Q: What does r2SCAN meta-GGA give for Co<sub>3</sub>Si (No. 225)?
A: The cell volume per atom is 11 Å³/atom.

Task: estimate the r2SCAN+D3(BJ) result for GaSF (No. 160).
Answer: cell volume per atom 19 Å³/atom

Task: estimate the r2SCAN meta-GGA result for Al<sub>2</sub>In (No. 12).
Answer: cell volume per atom 20 Å³/atom

Q: What does r2SCAN meta-GGA give for Cu<sub>2</sub>Al (No. 225)?
A: The cell volume per atom is 15 Å³/atom.

Task: estimate the DFT (PBEsol) result for BaRhAsO<sub>6</sub> (No. 149).
Answer: cell volume per atom 14 Å³/atom

Task: estimate the r2SCAN meta-GGA result for ScMnRuSi<sub>2</sub> (No. 119).
Answer: cell volume per atom 15 Å³/atom

Task: estimate the r2SCAN meta-GGA result for Sc<sub>2</sub>C (No. 58).
Answer: cell volume per atom 17 Å³/atom

Q: What does r2SCAN meta-GGA give for Hf<sub>4</sub>AgCu (No. 123)?
A: The cell volume per atom is 19 Å³/atom.

Task: estimate the r2SCAN meta-GGA result for Mg<sub>2</sub>Si<sub>2</sub>PSbAs<sub>2</sub> (No. 5) ((001) in-plane biaxial strain of +1.5%).
Answer: cell volume per atom 25 Å³/atom

Task: estimate the PET-MAD-S 1.6 (machine-learned potential) result for ordered In<sub>0.25</sub>Ga<sub>0.75</sub>P (No. 156).
Answer: cell volume per atom 22 Å³/atom

Task: estimate the DFT-LDA result for MgRuO4 (Pnc2) (+0.8% biaxial strain in the (001) plane).
Answer: cell volume per atom 10 Å³/atom

Task: estimate the HISS result for La4Mg3Ga (R-3m).
Answer: cell volume per atom 30 Å³/atom

Task: estimate the SevenNet-0 (machine-learned potential) result for IrGa<sub>2</sub> (No. 225).
Answer: cell volume per atom 18 Å³/atom
Experimentally, IrGa2 (Cmcm) has a volume of 15.32 Å³/atom (diffraction).

Q: What does DFT (PBEsol) give for HfVCN (No. 31)?
A: The cell volume per atom is 11 Å³/atom.

Q: What does r2SCAN meta-GGA give for ordered Ta<sub>0.25</sub>Nb<sub>0.75</sub>Mo (No. 47)?
A: The cell volume per atom is 17 Å³/atom.

Q: What does DFT (PBEsol) give for chalcopyrite AgGaS<sub>2</sub> (uniaxially strained by -1.2% along [110])?
A: The cell volume per atom is 21 Å³/atom.
Experimentally, unstrained AgGaS2 (I-42d) has a volume of 21.30 Å³/atom (diffraction).

Q: What does r2SCAN meta-GGA give for RuPt<sub>3</sub> (No. 123)?
A: The cell volume per atom is 15 Å³/atom.

Q: What does PET-OMat-S (machine-learned potential) give for MoSi<sub>2</sub>C<sub>3</sub> (No. 156)?
A: The cell volume per atom is 11 Å³/atom.

Q: What does r2SCAN meta-GGA give for SrZrP2O8 (P-3m1)?
A: The cell volume per atom is 14 Å³/atom.

Task: estimate the MS-PBEl result for Cr3Si-type Nb<sub>3</sub>Si (uniaxially strained by +1% along [110]).
Answer: cell volume per atom 17 Å³/atom
Experimentally, unstrained Nb3Si (Pm-3m) has a volume of 18.79 Å³/atom (diffraction).

Q: What does DFT (PBEsol) give for KAgMgSeS (P-1)?
A: The cell volume per atom is 26 Å³/atom.

Task: estimate the GFN1-xTB (tight binding) result for ordered Ge<sub>0.5</sub>Si<sub>2.5</sub>N<sub>4</sub> (No. 216) (2 GPa).
Answer: cell volume per atom 9 Å³/atom

Task: estimate the r2SCAN meta-GGA result for Cd<sub>4</sub>MgZnSe<sub>5</sub>Te (No. 8) ((001) in-plane biaxial strain of -1%).
Answer: cell volume per atom 28 Å³/atom

Q: What does r2SCAN meta-GGA give for InGa<sub>3</sub>P<sub>2</sub>Sb<sub>2</sub> (No. 115) ((001) in-plane biaxial strain of -3%)?
A: The cell volume per atom is 25 Å³/atom.

Task: estimate the r2SCAN meta-GGA result for In<sub>4</sub>NP<sub>3</sub> (No. 156).
Answer: cell volume per atom 23 Å³/atom

Task: estimate the HSE06 hybrid DFT result for Co<sub>2</sub>Fe<sub>3</sub> (No. 12) ((001) in-plane biaxial strain of -1.2%).
Answer: cell volume per atom 12 Å³/atom

Task: estimate the DFT (PBEsol) result for Cs<sub>2</sub>Ga<sub>2</sub>BrCl<sub>5</sub> (No. 1) ((001) in-plane biaxial strain of -1%).
Answer: cell volume per atom 34 Å³/atom

Q: What does DFT-LDA give for MgCd<sub>2</sub>S<sub>3</sub> (No. 164) ((0001) in-plane biaxial strain of -1%)?
A: The cell volume per atom is 18 Å³/atom.

Q: What does DFT (PBEsol) give for FeGa2Te4 (P-42m) (-3.6% uniaxial strain along [001]) (remark: not the ground state)?
A: The cell volume per atom is 29 Å³/atom.

Task: estimate the PET-MAD-S 1.6 (machine-learned potential) result for TlInSe<sub>2</sub> (No. 160).
Answer: cell volume per atom 27 Å³/atom
Measurements on TlInSe2 (I4/mcm) find a volume of 27.77 Å³/atom (diffraction).

Q: What does SevenNet-0 (machine-learned potential) give for In<sub>3</sub>GaN<sub>3</sub>Sb (No. 8)?
A: The cell volume per atom is 20 Å³/atom.

Q: What does DFT (PBEsol) give for LaMg2Cu2 (I4/mmm)?
A: The cell volume per atom is 20 Å³/atom.